DFT results

[AM05] Co4GeSi3 (R3), 3 GPa: V/N = 10.6 Å^3/atom
[SevenNet-0 (machine-learned potential)] cubic Fe3O4 (remark: not the ground state): V/N = 11.2 Å^3/atom; vs experiment: volume 10.57 Å³/atom (diffraction)
[DFT (PBEsol)] MoSn2 (I4/mmm): C13 = 86.23 GPa, C33 = 233.1 GPa, C44 = 115.7 GPa, polycrystalline Poisson's ratio ν (Hill average) = 0.215, polycrystalline longitudinal sound velocity = 5.259 km/s, polycrystalline transverse sound velocity = 3.168 km/s
[PBE+D3(BJ)] normal spinel Al2MgO4 (remark: doubtful: it includes the strain energy of another functional's geometry): E − E(R3m) = -49.92 meV atom⁻¹
[HSE06 hybrid DFT] SZn (P63/mmc): calculated E_gap = 1.47 eV; vs experiment: SZn (zincblende, F-43m): band gap 3.8 eV (direct)
[CHGNet 0.3.0+D3(BJ) (machine-learned potential)] AlGaP2 (P3m1), uniaxial [0001] strain of +1%: V/N = 20.2 Å^3/atom
[r2SCAN meta-GGA] Ge2LaPd2 (I4/mmm), 8 GPa: V/N = 18.3 Å^3/atom
[EAM (force field)] CoTi (Pm-3m), 12 GPa: V/N = 13.1 Å^3/atom